First-principles data

Formula	Space group	System	Method	Remark	Result	lab value
wurtzite MgTe(101̄0)	-	slab thickness = 11.9 Å	DFT-r2SCAN	doubtful: it includes the strain energy of another functional's geometry	surface energy 0.35 J/m2	-
InAl₂P₃	#119	-	DFT-HSE06	-	theoretical band gap 2.25 eV	-
BaHgO₂(112̄0)	#166	slab thickness = 6.3 Å	PBE0@PBE	-	theoretical band gap 4.12 eV	-
SnGeSb₂Te₅	#8	Cl atom occupying a Te lattice site (Cl(Te)) (site 2 of 5), on 1 of 20 sublattice sites	PET-OMat-S (machine-learned potential)	-	substitution energy -1.17 eV	-
Ti₄GaAl₃	#65	neutral missing Al atom (v(Al)) (next to 3 Al, 1 Ga and 8 Ti), 32-atom simulation cell	DFT-PBE	-	density of states within about 0.4 eV of the Fermi level 0.874 states/eV per atom	-
α-cristobalite SiO2	P43212	-	non-SCC DFTB (tight binding)	-	volume 13.5 Å³/atom	volume 14.27 Å³/atom (296 K, diffraction)
Li₂Pt₃B(001)	#212	slab thickness = 8.4 Å	DFT-PBEsol	-	density of states within about 0.2 eV of the Fermi level 0.339 states/eV per atom	-
AgCu₂(101̄0)	#164	slab thickness = 7.0 Å	DFT-PBEsol	-	work function 4.58 eV	-